First-principles data

At the PET-OMat-S (machine-learned potential) level, Ca3Cu7MgZn in R-3m (R-3m order with 0% unlike pairs) shows an atomic volume of 17.4 Å3/atom.

According to r²SCAN, ZnBi2O6 in Pnnm, No. 58 has an atomic volume of 13.5 Å3/atom.

At the GGA-PBEsol level, ordered In0.2Ga0.8P0.6Sb0.4 in Imm2, No. 44 shows an atomic volume of 24.3 Å3/atom.

According to GGA-PBEsol, ordered GaP0.5As0.375Sb0.125 in P3m1, No. 156 (-1% uniaxial deformation along [11-20]) has an atomic volume of 21.9 Å3/atom.

At the MACE-MPA-0 (machine-learned potential) level, Ta3B2 in P4/mbm (-1.5% biaxial strain in the (110) plane) shows an atomic volume of 12.4 Å3/atom.

At the GGA-PBEsol level, Cs3GeSb3 in Cm, No. 8 shows an atomic volume of 40.7 Å3/atom.

At the rVV10 level, C4H6N2Te2Si in Pmmn, No. 59 (at 1 GPa) shows an atomic volume of 14.7 Å3/atom.

According to r2SCAN+SOC, RhPt8 in I4/mmm, No. 139 (+1.5% uniaxial deformation along [001]) has an atomic volume of 15.2 Å3/atom.

According to MEAM (force field), CoMn in P3m1, No. 156 (under biaxial strain of +2.4% in the (10-10) plane) has an atomic volume of 11.9 Å3/atom.

According to PET-OMAD-S+D3(BJ) (machine-learned potential), C6H8N10O10 in P-1, No. 2 (under biaxial strain of -0.5% in the (001) plane) has an atomic volume of 9.9 Å3/atom. In the lab, unstrained C6H8N10O10 (P-1) shows a volume of 10.11 Å³/atom (173 K, diffraction).

At the GGA-PBEsol level, Mo3Co4Ni5 in P4/mmm (-0.75% uniaxial strain along [110]) shows an atomic volume of 11.3 Å3/atom.

According to r²SCAN, La2PdAuO6 in R-3 has an atomic volume of 13.4 Å3/atom.